Computed values

titanite-type CaAlTaO5, antisite Al on the Ta sublattice, under the most favorable growth conditions for the defect / r²SCAN with HSE06 band edges / midgap formation energy 0.97 eV
pyrophyllite dehydroxylate (Al2Si4O11), O-site N, 2i site at (0.4, 0.18, 0.63), under the growth conditions most favorable for the defect / r²SCAN+rVV10 with HSE06 band edges / defect formation energy at the valence band maximum (q = +1) 3.66 eV
chalcopyrite CdSnP2, native Sn interstitial / r²SCAN+rVV10 with HSE06 band edges (remark: further charges may be stable) / number of singly occupied orbitals in the +4 charge state 0.00
Mg4TeSe3 (R3m) / r²SCAN+SOC / relaxation-time-normalized electrical conductivity of the undoped crystal parallel to the a axis at 900 K 2e-05 ×10¹⁸ per Ω m s / undoped conductivity σ along lattice vector c divided by scattering time τ at 900 K 1.4e-05 ×10¹⁸ per Ω m s
SiC2N4 (110) deposited on InSb (110) / r²SCAN+rVV10 / shortest interatomic distance across the interface 3.51 Å
Y4IrGa3 (Pmm2) / r2SCAN / EFG tensor eigenvalue V_zz for Ir 13.5 ×10²¹ V/m² / asymmetry parameter η of the Ir EFG tensor 0.68 / magnitude of C_Q(Ir) 266 MHz / position of the highest-frequency peak in the iridium NQR spectrum 143 MHz
trigonal SiO2 (01-11) deposited on hexagonal CdS (11-20) / r²SCAN+rVV10 / work of separation (WoS) 0.41 J m⁻²
Al5C3N (P6_3mc), antisite N on the C sublattice, Wyckoff position 2a at (0, 0, 0.1), chemical potentials most favourable to the defect / r²SCAN with HSE06 band edges (remark: further charges may be stable) / defect formation energy at the valence band maximum (q = +1) -1.14 eV
Cu6ZnO8 (Fm-3m) / r2SCAN / paramagnetic Curie–Weiss temperature 33 K
a-Sb0.21Se0.79 / r²SCAN+rVV10 / ρ 4.636 g/cm3 / mean coordination number (MCN) 2.239 / bond length (mean) 2.509 Å / formation energy per atom (E_form) -0.046 eV atom⁻¹
CaPtCuGa2 (I-4m2) / r2SCAN / EFG tensor eigenvalue V_zz for Pt -3.63 ×10²¹ V/m² / asymmetry parameter η of the Pt EFG tensor 0.00
Tl2CaPaSe4 (P2/m) / r²SCAN+rVV10 / minimum protactinium–selenium bond distance d_min 2.83 Å / minimum calcium–selenium bond distance d_min 2.96 Å / minimum thallium–selenium bond distance d_min 3.25 Å
K3Ge(OH)S3·H2O (P-1), antisite S on the O sublattice, Wyckoff 2i, x = 0.4, y = 0.0, z = 0.29, at equilibrium with the decomposition phases / r²SCAN with HSE06 band edges (remark: further charges may be stable) / midgap formation energy 0.83 eV
V4C3S (P6_3/mmc) / r²SCAN+SOC / magnetocrystalline anisotropy constant 0.0074 MJ/m³ / anisotropy energy E_ani 0.0019 meV per magnetic atom
Mg2Ga2Se5 (P-3m1) / HSE06+SOC / undoped Seebeck coefficient at 600 K -834 uV/K
ErAs/InGaP2 (001) contact / r²SCAN with HSE06 band edges (remark: this method failed a lab check: a barrier's change between two contacts on one III–V crystal; this method failed a lab check: a barrier's change between two nitrides or other such compounds on Si or Ge; 4f levels left out) / n-SBH 0.76 eV / p-SBH 0.97 eV
La2Ag3AuZn4 (P-4m2), 197Au Mössbauer spectrum / r2SCAN / QS(Au) 0.92 mm/s / EFG tensor eigenvalue V_zz for Au 8.65 ×10²¹ V/m² / asymmetry parameter η of the Au EFG tensor 0.00
Au (001) bonded to B-terminated aluminium diboride-type NbB2 (0001) / r²SCAN+rVV10 / Young–Dupré contact angle 45 degrees
Ni2Sc2O7 (Fd-3m), Sc-site Hf, μ_i fixed by the host's decomposition phases / r²SCAN with HSE06 band edges (remark: further charges may be stable) / midgap formation energy -0.29 eV
SnAs4Te7 (P-3m1), p-type transport / HSE06+SOC / S at carrier concentration 1e+21 cm⁻³ and T = 300 K 0 uV/K
ThCr2Si2-type SrCo2Si2 / r2SCAN / average linear thermal expansion coefficient at 1000 K 10.7 ×10⁻⁶ K⁻¹ / average linear thermal expansion coefficient at 1300 K 10.8 ×10⁻⁶ K⁻¹
Rb2TlNp2O7 (C2) / r2SCAN / minimum neptunium–oxygen bond distance d_min 1.91 Å / minimum rubidium–oxygen bond distance d_min 2.86 Å / minimum thallium–oxygen bond distance d_min 3.04 Å
CsSeO2Cl (P2_1/m) / r²SCAN shifted to the HSE06 gap / Abbe no. 9.5
La3AuSn3 (C2/m) / r2SCAN / EFG tensor eigenvalue V_zz for Au 10.0 ×10²¹ V/m² / asymmetry parameter η of the Au EFG tensor 0.08 / magnitude of C_Q(Au) 132 MHz / position of the highest-frequency peak in the gold NQR spectrum 66.3 MHz
HfTi3O8 (P-1), Ti on Hf's site, in the growth that favours it most / r²SCAN with HSE06 band edges / midgap formation energy 0.00 eV
FeRh3Ga4 (P4/mmm) / r2SCAN / AFM–PM transition temperature T_N 354 K / paramagnetic Curie–Weiss temperature -185 K
BaPt2Cd4 (P4_2/mnm) / r2SCAN / EFG tensor eigenvalue V_zz for Pt 25.2 ×10²¹ V/m² / asymmetry parameter η of the Pt EFG tensor 0.35
Mg5Co (C2/m) / r2SCAN / AFM–PM transition temperature T_N 97 K / mean-field ordering temperature 190 K / paramagnetic Curie–Weiss temperature -166 K / total magnon bandwidth W_mag 87 meV / highest magnon speed 49 km s⁻¹
La2AgSi2 (C2/m) / r2SCAN / E_f -0.68 eV atom⁻¹
low-temperature 4H-SrMnO3 / r2SCAN / AFM–PM transition temperature T_N 193 K / mean-field ordering temperature 321 K / total magnon bandwidth W_mag 57 meV / highest magnon speed 17 km s⁻¹; vs measured: Néel temperature = 280 K (roughly, by magnetic susceptibility, on a polycrystal)
FeRhAl2 (P4/mmm) / r2SCAN / paramagnetic Curie–Weiss temperature -271 K
CuGaxB1−xSe2 (x = 0.625) (I-42d), random mixed crystal / HSE06 / calculated bowing constant of the band gap 1.00 eV